DFT results

GGA-PBE run on Rb2CaXeO6 in Fm-3m finished: volume = 15.5 Å³/atom
GGA-PBE run on Nb2Ru5SnB2 in P4/mbm, no. 127 finished: volume = 13.6 Å³/atom
r²SCAN run on TiMnCo2As2 in Pmn21 finished: volume = 13.4 Å³/atom
r²SCAN run on Sr2InTaO6 in C2/m, no. 12 finished: volume = 13.4 Å³/atom; vs lab value: volume = 13.61 Å³/atom (diffraction)
r²SCAN run on K2BaOsO6 in Fm-3m, no. 225 finished: volume = 17.3 Å³/atom
r²SCAN run on Li3MnH6 in R-3 finished: volume = 8.2 Å³/atom
r²SCAN run on KScIr2O6 in C2/m, no. 12 finished: volume = 15.2 Å³/atom
HSE06+D3 run on BiCuS2 in P21/m, no. 11 finished: volume = 20.9 Å³/atom; vs lab value: BiCuS2 (Pnma): volume = 21.85 Å³/atom (diffraction)